Calculated properties

Compound & Space group & expt. & Method & Remark & Atomic volume [Å^3/atom] \\
\hline
NbZn & #129 & - & mBEEF & - & 16.6 \\
TiNbCo2Cu & #26 & - & HSEsol & - & 13.0 \\
HfH2S2 & C2/m & - & LDA & - & 17.1 \\
Sr2ZrTaO6 & #225 & - & PBEsol & - & 13.5 \\
BaCuAs & #187 & - & r2SCAN & - & 25.0 \\
Hf3WC4 & #12 & - & PBEsol & - & 11.6 \\
helvine (Be3Mn4Si3O12S) & - & volume 12.14 Å³/atom (diffraction) & PBEsol & not the ground state & 12.2 \\
Ba2CuAgAs2 & #38 & - & PBEsol & - & 30.2 \\